Computed values

Crystal  Space group  Case  experiment  Functional  Remark  Result
TiTa5Ru6  P2/m  -  -  DFT-r2SCAN  -  V/N 15.6 Å³/atom
ordered Zn0.25Cd0.75S  Amm2  ordered Imm2 structure  -  PET-MAD-S 1.6 (machine-learned potential)  -  energy relative to the P-43m ordering 11.07 meV atom⁻¹
Ta2Co  I4/mcm  (001)-plane biaxial strain: +2%  unstrained Ta2Co (I4/mcm): volume 15.49 Å³/atom (diffraction)  DFT-PBE  -  V/N 15.9 Å³/atom
wurtzite GaP  P63mc  +2% biaxial strain in the (10-10) plane, other dimensions held  unstrained GaP (F-43m): highest zone-centre phonon 366 cm⁻¹ (300 K, infrared reflectivity)  CHGNet 0.3.0 (machine-learned potential)  without LO-TO splitting  highest-frequency Γ mode without LO–TO splitting 207 1/cm
Al2NP  P-3m1  -  -  vdW-DF-cx  -  V/N 11.8 Å³/atom
LiSbMn2O6  P4mm  -  -  DFT-r2SCAN  -  maximum site-projected spin moment 2.840 Bohr magnetons
bixbyite gallium oxide  -  -  -  DFT-r2SCAN  -  orientationally averaged effective hole mass (harmonic average) 1.817 m0
CoFe  R-3m  ε = +1.5% along [0001], all other strain components zero  -  DFT-PBEsol  -  mean distance to the closest neighbouring atom 2.489 angstrom; shortest Co–X distance (X in the first shell) 2.489 angstrom; maximum distance from Co to its first-shell neighbors 2.498 angstrom
MgCdSSe  R3m  -  -  HSE06@PBE  -  calculated smallest direct gap 2.003 eV
calcium fluoride  P4_2/mnm  (001)-plane biaxial strain: +2.4%  unstrained CaF2 (Fm-3m): volume 13.59 Å³/atom (298 K, diffraction)  DFT-PBE  -  V/N 16.9 Å³/atom
ZnInAlO4  Imma  -  -  DFT-r2SCAN  -  V/N 11.1 Å³/atom
PrYAl4  F-43m  -  -  DFT-PBE  -  DOS within ~0.2 eV of EF 1.712 states/eV per atom; near-EF spin polarization 61.32 %; maximum site-projected spin moment 2.031 Bohr magnetons
Ni2AgSn  Fm-3m  +3% uniaxial strain along [111]  -  DFT-PBEsol  -  lattice parameter a 6.115 angstrom; density ρ 10.00 g cm⁻³; mean distance to the closest neighbouring atom 2.621 angstrom; shortest Sn–X distance (X in the first shell) 2.616 angstrom; maximum distance from Sn to its first-shell neighbors 2.743 angstrom; strain averaged over the two transverse directions -0.850 %
hcp silver  P6_3/mmc  (0001)-plane biaxial strain: +1.5%  -  PET-OMat-S (machine-learned potential)  -  lowest optical phonon frequency at Γ (imaginary shown as negative) 72.78 1/cm
ordered Hf0.5Ti0.5Ge  Pmma  (001)-plane biaxial strain: -0.75%  -  MACE-MPA-0 (machine-learned potential)  doubtful  V/N 17.4 Å³/atom
Sr2RuSnO6  I4/m  -  -  revPBE  -  net magnetic moment μ 0.20 μB/atom